* C7H3ClN2O2 (P-1, #2), uniaxial strain ε = -0.8% along [010]: r2SCAN+D3(BJ) energy relative to the unstrained cell 0.048 meV/atom, uniaxial stress, positive in tension -0.064 GPa
* Zr2Ta5 (I4/mmm, #139): EAM (force field) bulk modulus 163 GPa
* InSn2 (I4/mmm, #139): GGA-PBEsol energy of formation 0.0 eV per atom
* Cs2GaH4F (P4/mmm, #123): r2SCAN+D3(BJ) volume 20 Å³ per atom
* Ca2Ga2O5 (Ima2), +2% biaxial strain in the (001) plane, other dimensions held: GGA-PBEsol (remark: doubtful) hole mass (harmonic mean over directions) 1.069 m_e
* CoPdSe3 (R3c, #161): PBEsol+DMFT largest lasting moment of a d shell in the paramagnet 0.300 μB, largest instantaneous moment of a d shell 1.445 μB, mass enhancement of the quasiparticles 1.312
* Cr (Im-3m), +6.75% shear strain between [001] and [110]: r²SCAN (remark: doubtful) energy relative to the unstrained cell 15.74 meV/atom, shear stress 7.042 GPa
* InSiO3 (P-31m, #162), uniaxial strain ε = -1% along [1-100]: evGW0@r2SCAN calculated band gap 4.4 eV
* L1₁-ordered PtCu, biaxially strained by +1.6% in the (10-10) plane: LDA density of states within about 0.2 eV of the Fermi level 0.399 states/eV per atom, mean Fermi velocity 7.873 10⁵ m/s, energy relative to the unstrained cell 7.723 meV/atom, mean in-plane stress, positive in tension 5.765 GPa
* TaCoNi2 (Amm2, #38), biaxially strained by -1.5% in the (001) plane: GGA-PBEsol volume 12 Å³ per atom
* ordered PbS0.5Se0.5 (I41/amd, #141): mBEEF (remark: doubtful: it includes the strain energy of another functional's geometry) energy of formation -0.5 eV per atom
* RhPtAgAl (F-43m, #216), external pressure of 10 GPa: r2SCAN+SOC volume 14 Å³ per atom
* Cr3Pt12Al (P4/mmm, #123): PET-OMat-S (machine-learned potential) volume 15 Å³ per atom
* PdAsSe (P213): MACE-MPA-0 (machine-learned potential) volume 19 Å³ per atom [observed: volume 18.87 Å³/atom (diffraction)]
* W2TiTe6 (P-6m2, #187): GGA-PBEsol (remark: doubtful: it includes the strain energy of another functional's geometry) energy of formation -0.2 eV per atom
* LaTi2BiO6 (I4mm, #107): PET-OMat-S (machine-learned potential) volume 16 Å³ per atom